Simulation summary

| Compound | Symmetry | System | Method | Mean atomic volume [Å3/atom] | measured |
|---|---|---|---|---|---|
| KMnF4 | P2/c | - | r²SCAN+rVV10 | 15.4 | KMnF4 (P21/c): volume 14.23 Å³/atom (diffraction) |
| DyAu6In | Pmm2 | no spin | DFT (PBE) | 19.5 | - |
| BiLaNa2S4 | C2 | - | r²SCAN+rVV10 | 24.3 | - |
| Mg5Pb2Se7 | C2/m | - | r²SCAN+rVV10 | 22.9 | - |
| V4Ta4Ba11O31 | R-3m | - | r2SCAN meta-GGA | 15.7 | - |
| ReMnBa2O6 | R-3m | - | r²SCAN+U | 13.9 | - |
| Ta2NbS6 | P63/mcm | - | r²SCAN+rVV10 | 19.6 | - |
| Rb2LiCuCl6 | Fm-3m | - | r²SCAN+rVV10 | 23.4 | - |
| Sc2Y4O9 | C2/m | - | DFT (PBE) | 13.1 | - |
| FeBe3 | Pm-3m | - | DFT (PBE) | 8.5 | - |
| Te2SO7 | Pmn21 | - | r2SCAN meta-GGA | 15.6 | volume 14.33 Å³/atom (diffraction) |
| Pb3IF5 | Cmcm | - | DFT (PBE) | 20.8 | - |